Calculated properties

Ti (titanium) (space group Fm-3m) by SevenNet-l3i5 (machine-learned potential) → shear modulus (Hill average) 8.15 GPa, Young's modulus (Hill average) 23.86 GPa, elastic constant C11 114.4 GPa, elastic constant C12 108.9 GPa, elastic constant C44 16.14 GPa [measured: Ti (P63/mmc): shear modulus 44.7 GPa (298 K, ultrasonic sound velocities), Young's modulus 110 GPa (annealed)]
Co₇Rh (space group Fmmm) by PET-OMat-S (machine-learned potential) → shear modulus (Hill average) 86.99 GPa, Young's modulus (Hill average) 221.7 GPa, Poisson's ratio (Hill average) 0.274, longitudinal speed of sound in a polycrystal 5.453 km/s, transverse speed of sound in a polycrystal 3.042 km/s, elastic Debye temperature 448.3 K
Au₂RbTlO₄ (space group Amm2) by MACE-MPA-0+D3(BJ) (machine-learned potential) (remark: doubtful: it relaxed to a cell whose proportions differ from the given one's by over 8%) → shear modulus (Hill average) 14.09 GPa, Young's modulus (Hill average) 37.28 GPa, Poisson's ratio (Hill average) 0.323, longitudinal speed of sound in a polycrystal 2.637 km/s, transverse speed of sound in a polycrystal 1.349 km/s, elastic Debye temperature 165.6 K
CuAu-I ordered In₀.₅Ga₀.₅As by PET-OMAD-S (machine-learned potential) → shear modulus (Hill average) 28.84 GPa, Young's modulus (Hill average) 74.15 GPa, energy relative to the P3m1 structure -12.46 meV/atom, Poisson's ratio (Hill average) 0.286, Vickers hardness (empirical estimate) 4.354 GPa, longitudinal speed of sound in a polycrystal 4.196 km/s
AlSc4N5 (space group R-3m) by PBE → shear modulus (Hill average) 146.4 GPa, Young's modulus (Hill average) 355.1 GPa, elastic constant C11 414.3 GPa, elastic constant C12 114.4 GPa, elastic constant C13 87.35 GPa
AlCu₂Co (space group R-3m) by PET-OMat-S (machine-learned potential) → shear modulus (Hill average) 46.83 GPa, Young's modulus (Hill average) 126.3 GPa, elastic constant C11 204.0 GPa, elastic constant C12 112.3 GPa, elastic constant C13 93.53 GPa, elastic constant C33 241.4 GPa
cubic antiperovskite PbSr₃O by PBEsol (remark: doubtful) → shear modulus (Hill average) 35.41 GPa, Young's modulus (Hill average) 84.60 GPa, elastic constant C11 85.51 GPa, elastic constant C12 26.51 GPa, elastic constant C44 40.01 GPa, Poisson's ratio (Hill average) 0.195
La2GeSiO7 (space group Cm) by SevenNet-0+D3(BJ) (machine-learned potential) → shear modulus (Hill average) 29.93 GPa, Young's modulus (Hill average) 81.97 GPa, Poisson's ratio (Hill average) 0.369, longitudinal speed of sound in a polycrystal 5.464 km/s, transverse speed of sound in a polycrystal 2.487 km/s, elastic Debye temperature 336.2 K
Al₃In₅N₄P₄ (space group P3m1) by PET-OMAD-S+D3(BJ) (machine-learned potential) → shear modulus (Hill average) 34.89 GPa, Young's modulus (Hill average) 93.86 GPa, elastic constant C11 140.6 GPa, elastic constant C12 74.04 GPa, elastic constant C13 74.05 GPa, elastic constant C33 192.7 GPa
TaTiAl2 (space group I4/mmm) by PET-OMat-S (machine-learned potential) → shear modulus (Hill average) 71.11 GPa, Young's modulus (Hill average) 181.8 GPa, elastic constant C11 180.0 GPa, elastic constant C12 129.9 GPa, elastic constant C13 103.9 GPa, elastic constant C33 196.0 GPa
InFe₂Tm (space group Fm-3m) by PET-OMat-S (machine-learned potential) → shear modulus (Hill average) 27.66 GPa, Young's modulus (Hill average) 70.90 GPa, elastic constant C11 65.31 GPa, elastic constant C12 48.53 GPa, elastic constant C44 57.88 GPa, Poisson's ratio (Hill average) 0.282
ordered Sc₀.₂₅In₀.₇₅N (space group Pm-3m) by PBE → shear modulus (Hill average) 99.22 GPa, Young's modulus (Hill average) 248.6 GPa, elastic constant C11 264.3 GPa, elastic constant C12 119.3 GPa, elastic constant C44 122.4 GPa, Poisson's ratio (Hill average) 0.253
V₂MnAuO₇ (space group C2) by PET-OMat-S (machine-learned potential) → shear modulus (Hill average) 33.59 GPa, Young's modulus (Hill average) 86.06 GPa
AlSc₅N₆ (space group P2/m) by PET-MAD-S 1.6 (machine-learned potential) → shear modulus (Hill average) 163.8 GPa, Young's modulus (Hill average) 388.2 GPa
cubic perovskite AgMgF3 (space group Pm-3m) by r2SCAN → shear modulus (Hill average) 45.58 GPa, Young's modulus (Hill average) 118.0 GPa, elastic constant C11 174.1 GPa, elastic constant C12 56.36 GPa, elastic constant C44 38.37 GPa
CuNi₂Co (space group P2/m) by EAM (force field) → shear modulus (Hill average) 75.69 GPa, Young's modulus (Hill average) 197.5 GPa, Poisson's ratio (Hill average) 0.304, longitudinal speed of sound in a polycrystal 5.496 km/s, transverse speed of sound in a polycrystal 2.913 km/s, elastic Debye temperature 433.7 K
SnHfCs₄Cl₁₂ (space group R-3m) by PET-OMat-S (machine-learned potential) → shear modulus (Hill average) 4.17 GPa, Young's modulus (Hill average) 10.83 GPa, elastic constant C11 14.99 GPa, elastic constant C12 6.29 GPa, elastic constant C13 5.76 GPa, elastic constant C33 15.31 GPa
half-Heusler PdYSb by PBEsol → shear modulus (Hill average) 48.86 GPa, Young's modulus (Hill average) 125.9 GPa, elastic constant C11 160.2 GPa, elastic constant C12 68.91 GPa, elastic constant C44 51.14 GPa
FeCo₃ (space group C2/m) by SevenNet-0 (machine-learned potential) → shear modulus (Hill average) 53.49 GPa, Young's modulus (Hill average) 146.6 GPa, Poisson's ratio (Hill average) 0.370, longitudinal speed of sound in a polycrystal 5.445 km/s, transverse speed of sound in a polycrystal 2.476 km/s, elastic Debye temperature 372.9 K
Sr4AlSbO8 (space group C2/m) by PET-MAD-S 1.6 (machine-learned potential) → shear modulus (Hill average) 76.56 GPa, Young's modulus (Hill average) 190.3 GPa
AlGa₂AuP₄ (space group Pm) by PET-OMat-S (machine-learned potential) → shear modulus (Hill average) 27.08 GPa, Young's modulus (Hill average) 72.69 GPa, Poisson's ratio (Hill average) 0.342, longitudinal speed of sound in a polycrystal 4.854 km/s, transverse speed of sound in a polycrystal 2.377 km/s, elastic Debye temperature 287.6 K
MoHfN₂ (space group P-6m2) by PET-OMAD-S (machine-learned potential) → shear modulus (Hill average) 170.9 GPa, Young's modulus (Hill average) 428.1 GPa, elastic constant C11 515.5 GPa, elastic constant C12 149.9 GPa, elastic constant C13 170.8 GPa, elastic constant C33 591.7 GPa
MoLiS₂ (space group R-3m) by PET-OMAD-S (machine-learned potential) → shear modulus (Hill average) 41.44 GPa, Young's modulus (Hill average) 106.2 GPa, elastic constant C11 144.2 GPa, elastic constant C12 38.39 GPa, elastic constant C13 59.49 GPa, elastic constant C33 128.0 GPa
MoWS₂Se₂ (space group P-6m2) by PET-OMat-S+D3(BJ) (machine-learned potential) → shear modulus (Hill average) 38.58 GPa, Young's modulus (Hill average) 95.11 GPa, elastic constant C11 202.9 GPa, elastic constant C12 49.35 GPa, elastic constant C13 15.86 GPa, elastic constant C33 62.36 GPa
ordered SnS₀.₅Se₀.₅ (space group R-3m), on the lattice of Pb2SSe by PBE → shear modulus (Hill average) 25.36 GPa, Young's modulus (Hill average) 61.64 GPa, elastic constant C11 67.85 GPa, elastic constant C12 17.85 GPa, elastic constant C13 22.83 GPa, elastic constant C33 62.07 GPa
AlInAsSb (space group Pmm2) by PET-OMAD-S (machine-learned potential) → shear modulus (Hill average) 24.80 GPa, Young's modulus (Hill average) 64.17 GPa
ordered InP₀.₅Sb₀.₅ (space group P-4m2) by LDA (remark: doubtful) → shear modulus (Hill average) 24.71 GPa, Young's modulus (Hill average) 64.67 GPa, elastic constant C11 91.50 GPa, elastic constant C12 33.64 GPa, elastic constant C13 44.03 GPa, elastic constant C33 81.16 GPa
SnInAg₆ (space group P4/mmm) by MACE-MPA-0 (machine-learned potential) → shear modulus (Hill average) 16.77 GPa, Young's modulus (Hill average) 46.43 GPa, elastic constant C11 80.49 GPa, elastic constant C12 59.93 GPa, elastic constant C13 60.32 GPa, elastic constant C33 80.33 GPa
GeSi3O8 (space group C2) by PBE → shear modulus (Hill average) 33.92 GPa, Young's modulus (Hill average) 61.34 GPa, Poisson's ratio (Hill average) -0.096, longitudinal speed of sound in a polycrystal 4.924 km/s, transverse speed of sound in a polycrystal 3.631 km/s
glaserite-type K3NaSe2O8 (space group P-3m1) by r2SCAN → shear modulus (Hill average) 20.78 GPa, Young's modulus (Hill average) 51.86 GPa, elastic constant C11 63.63 GPa, elastic constant C12 22.70 GPa, elastic constant C13 13.36 GPa
ZnK₂F₂Cl₂ (space group I4/mmm) by PET-MAD-S 1.6 (machine-learned potential) → shear modulus (Hill average) 11.20 GPa, Young's modulus (Hill average) 29.60 GPa, elastic constant C11 42.47 GPa, elastic constant C12 7.84 GPa, elastic constant C13 22.64 GPa, elastic constant C33 81.13 GPa
AlIn₂P₃ (space group I-4m2) by MACE-MPA-0 (machine-learned potential) → shear modulus (Hill average) 35.19 GPa, Young's modulus (Hill average) 91.90 GPa, elastic constant C11 136.0 GPa, elastic constant C12 35.19 GPa, elastic constant C13 64.10 GPa, elastic constant C33 110.9 GPa